Calculated properties

## CsMgZn3As3 [Pmm2], on the lattice of CsCdZn3As3
HSE06 results
calculated minimum direct band gap: 0.989 eV

## hexagonal NaKRbP [P6₃mc, No. 186]
PBEsol results
calculated minimum direct band gap: 0.347 eV

## tetragonal GaIn₄P₄As [I4̄m2, No. 119], at 2 GPa
HSE06 results
calculated minimum direct band gap: 1.395 eV

## AgCd2InS4 [I-42m], -4.5% biaxial strain in the (001) plane
LDA results
calculated minimum direct band gap: 0.415 eV

## trigonal ordered AlAs₀.₂₅P₀.₇₅ [P3m1, No. 156]
SCAN results
calculated minimum direct band gap: 2.481 eV

## monoclinic HfMgSiO₅ [Cc, No. 9], at 12 GPa
DSH results
calculated minimum direct band gap: 8.102 eV

## monoclinic Zn₃CdSe₃Te [Cm, No. 8], +3% uniaxial strain along [001], other dimensions held
MN12-SX results
calculated minimum direct band gap: 1.111 eV

## LiYSSe [R3m]
HSE06 results
calculated minimum direct band gap: 3.728 eV

## PbTe [P63/mmc], +1.6% uniaxial strain along [11-20], other dimensions held
PBEsol0 results
calculated minimum direct band gap: 0.911 eV
strain energy Es: 1.630 meV/atom
uniaxial stress (+ tensile, − compressive): 0.953 GPa
experiment: unstrained PbTe (rocksalt, Fm-3m): smallest direct gap 0.32 eV (300 K)

## monoclinic Zn₂Hg₂Se₃Te [Pm, No. 6], on the lattice of Cd2Zn2Se3Te
B1WC results
calculated minimum direct band gap: 0.735 eV

## ZrSe2 [P63mc]
rVV10 results
calculated minimum direct band gap: 1.018 eV
experiment: ZrSe2 (P-3m1): smallest direct gap 1.61 eV

## trigonal ordered AlP₀.₅As₀.₅ [P3m1, No. 156], +3% uniaxial strain along [0001]
DD-r²SCANH results
calculated minimum direct band gap: 3.152 eV